Calculated properties

| Crystal | Space group | Theory | V/N [Å³/atom] | observed |
|---|---|---|---|---|
| NbMoWSSe5 | No. 8 | rev-vdW-DF2 | 20.4 | - |
| ScMnSi | No. 129 | r²SCAN+rVV10 | 16.0 | - |
| V5Al | No. 65 | HSEsol | 13.1 | - |
| HfTiSn | No. 194 | PET-OMAD-S (machine-learned potential) | 19.6 | - |
| Fe2Co2Al | R-3m | r²SCAN | 11.6 | - |
| PdNi2Si2 | No. 127 | HSE06 | 11.9 | - |
| chalcopyrite AgAlS2 | No. 122 | rSCAN | 21.2 | volume = 20.80 Å³/atom (diffraction) |
| MgZn2Cd2HgTe6 | Cm | PBEsol | 32.0 | - |
| Tl2HgSnTe4 | No. 121 | PBEsol | 31.2 | volume = 31.54 Å³/atom (175 K, diffraction) |
| Co4Ni3Pd | No. 187 | PET-OMat-S (machine-learned potential) | 11.4 | - |
| Ni6Zn2Ge | No. 189 | PET-OMat-S (machine-learned potential) | 11.7 | - |
| rutile SnO2 | - | r²SCAN | 12.1 | volume = 11.92 Å³/atom (diffraction) |